Computed values

DFT-PBEsol run on ordered Hf0.5Zr0.5O2 (space group No. 59), (100)-oriented surface, 5.4-Å-thick slab finished: E_vac − E_VBM = 4.69 eV
DFT-PBEsol run on ordered Hf0.5Ti0.5O2 (space group No. 113), (100)-oriented surface, 4.7-Å-thick slab finished: EA = 4.18 eV
PBE+D3(BJ) run on CdI2-type SnSe2 finished: lattice parameter a = 3.842 Å, c-axis length = 6.009 Å, ρ = 5.982 g/cm3, mean NN distance = 2.731 Å, avg. interlayer spacing = 6.009 Å [experiment: a = 3.81, c = 6.14 Å (single crystal), density 6.01 g/cm³ (trigonal)]
DFT-r2SCAN run on ordered In0.5Ga0.5Se, neutral indium-on-gallium antisite defect in a sheet, 48-atom supercell, referenced to the pure elements finished: formation energy E_f = -0.02 eV
PET-MAD-S 1.6 (machine-learned potential) run on In2Ga2SbP3 (space group R3m) finished: elastic-constant Debye temperature TD = 286.0 K
DFT-PBE run on HfWN2 (space group No. 187), neutral boron interstitial, simulation box of 32 atoms finished: maximum host-atom displacement = 1.631 Å
PBE0@PBE run on wurtzite CdS, (10-10)-oriented surface, 14.3-Å-thick slab finished: E_vac − E_VBM = 6.95 eV [experiment: CdS (P63mc): ionisation energy 7.26 eV (photoemission)]
PET-OMAD-S (machine-learned potential) run on TiSiC2 (space group No. 186) finished: bulk modulus = 179 GPa
DFT-PBEsol run on Sc3In2N5 (space group C2/m) finished: bulk modulus = 202 GPa
LAK run on MnFe3Ni2 (space group No. 123) (remark: doubtful: it includes the strain energy of another functional's geometry) finished: formation energy from the elements = 0.21 eV/atom
DFT-PBEsol run on zinc-blende CdTe finished: lattice parameter a = 6.493 Å, ρ = 5.825 g/cm3, mean NN distance = 2.811 Å, average distance between Te and its 4 nearest neighbours = 2.811 Å [experiment: a = 6.482 Å (zincblende, 298 K), density 5.86 g/cm³ (300 K)]
DFT-PBE run on HfZrGe2O8 (space group I-4), Bi substituting for Ge (site 2 of 2), 1 in 4 finished: total magnetic moment per cell = 0.958 μB, maximum atom-resolved spin moment = 0.142 μB
SCAN run on LaTiO3 (space group No. 167) finished: DOS within ~0.4 eV of EF = 0.439 states/eV per atom
DFT-r2SCAN run on HfW2TiO8 (space group No. 65), (010)-oriented surface, 6.9-Å-thick slab (remark: doubtful: it includes the strain energy of another functional's geometry) finished: surface energy = 1.08 J/m²
DFT-PBEsol run on MnCo2 (space group No. 164), (0001)-oriented surface, 17.8-Å-thick slab (remark: doubtful) finished: E_vac − EF = 5.00 eV
DFT-PBE run on PbSnSSe (space group No. 160), (11-20)-oriented surface, 8.4-Å-thick slab (remark: doubtful: it includes the strain energy of another functional's geometry) finished: surface energy = 0.16 J/m²
DFT-PBE run on D022 NbGa3, (100)-oriented surface, 7.5-Å-thick slab (remark: doubtful: it includes the strain energy of another functional's geometry) finished: surface energy = 1.52 J/m²
DFT (LDA) run on Mo3CoB3 (space group Cmcm), Pd substituting for Co, 1 in 6 (remark: doubtful: it includes the strain energy of another functional's geometry) finished: substitutional energy = 1.46 eV
DFT-PBEsol run on TiSiN2O (space group Cc) (remark: doubtful) finished: effective mass of electrons = 3.87 m0
AM05 run on Ge5Si9 (space group R3m), As substituting for Ge (site 1 of 5), 1 in 15 (remark: doubtful: it includes the strain energy of another functional's geometry) finished: substitutional energy = 0.63 eV
PBE+D3 run on Hg2Zn4Se3Te3 (space group P3m1), Sb substituting for Te (site 2 of 3), 1 in 9 (remark: doubtful: it includes the strain energy of another functional's geometry) finished: substitutional energy = 0.99 eV
DFT-PBEsol run on Mg3Sn (space group No. 221) finished: lattice parameter a = 4.447 Å, ρ = 3.618 g/cm3, mean NN distance = 3.145 Å, shortest nearest-neighbor distance = 3.145 Å [experiment: Mg3Sn (Pm-3m): a = 4.53 Å (nanostructure, aberration-corrected STEM)]
PBEsol+D3 run on LaAlO3 (space group No. 140), (100)-oriented surface, 8.1-Å-thick slab finished: E_vac − E_VBM = 6.11 eV
DFT-r2SCAN run on theta-Al2O3 (space group No. 12), (001)-oriented surface, 22.0-Å-thick slab finished: E_vac − E_VBM = 6.85 eV